Q: What does PET-OMat-S (machine-learned potential) give for In3Ga2AlAs6 (P-4m2)?
A: The C44 is 38.39 GPa, the Poisson's ratio (Voigt–Reuss–Hill average) is 0.265, the empirical Vickers hardness estimate is 4.488 GPa, the polycrystalline longitudinal sound velocity is 4.311 km s⁻¹, the speed of sound (shear waves, polycrystal) is 2.438 km s⁻¹ and the Debye temperature from elastic wave velocities is 270.5 K.

Task: estimate the SevenNet-l3i5 (machine-learned potential) result for In2TaAsO8 (Cmmm, no. 65).
Answer: atomic volume 12 A^3/atom

Task: estimate the HSE03 result for InAu2ZnGa (P3m1, no. 156) (remark: doubtful: it relaxed to a cell whose proportions differ from the given one's by over 8%).
Answer: atomic volume 20 A^3/atom

Task: estimate the PET-OMat-S (machine-learned potential) result for AgTi4SnC2 (P-6m2) (remark: without LO-TO splitting).
Answer: highest optical phonon frequency at Γ 620 cm⁻¹

Q: What does HSE06+D3(BJ) give for Pt3SSe2Te3 (P3m1) (+2% uniaxial strain along [1-100]) (remark: doubtful)?
A: The average DOS within approximately ±0.2 eV of the Fermi level is 0.245 states/eV per atom.

Q: What does rVV10 give for BaGaAlSe4 (P4/nbm) (-1.5% biaxial strain in the (001) plane)?
A: The atomic volume is 29 A^3/atom.

Q: What does r²SCAN give for Y2In2S (R-3m, no. 166) (-1% equibiaxial strain in (0001))?
A: The atomic volume is 26 A^3/atom.

Q: What does PET-OMat-S (machine-learned potential) give for CaLaCoNi (Amm2, no. 38)?
A: The B0 is 41 GPa.

Task: estimate the r²SCAN result for CuZr2 (C2/m, no. 12) (P = 5 GPa).
Answer: atomic volume 19 A^3/atom
When CuZr2 (I4/mmm) at ambient pressure is measured, the volume is 19.33 Å³/atom (diffraction).

Q: What does PBEsol give for RbYSeTe (R3m, no. 160)?
A: The heat of formation is -1.6 eV atom⁻¹.

Q: What does PET-MAD-S 1.6 (machine-learned potential) give for Ge2Si (P-3m1, no. 164) (-0.75% equibiaxial strain in (0001))?
A: The E_strain is 1.284 meV per atom and the ⟨σ∥⟩ (tension positive) is -1.273 GPa.

Task: estimate the LDA result for tetragonal rutile tin dioxide (remark: doubtful: it includes the strain energy of another functional's geometry).
Answer: heat of formation -2.0 eV atom⁻¹
In experiments on it, the formation enthalpy is -577.6 kJ/mol (tetragonal, 298.15 K).

Task: estimate the HSE06 result for LuNi4Sn (F-43m, no. 216).
Answer: heat of formation -0.3 eV atom⁻¹

Q: What does HSE06 give for SrCaPt3Zn (R3m, no. 160) (P = 20 GPa) (remark: without LO-TO splitting)?
A: The highest optical phonon frequency at Γ is 300 cm⁻¹.

Q: What does r²SCAN give for ordered In0.25Al0.75As (R3m, no. 160)?
A: The atomic volume is 24 A^3/atom.

Task: estimate the r²SCAN result for ZnHg3S2Se2 (C2).
Answer: heat of formation -0.4 eV atom⁻¹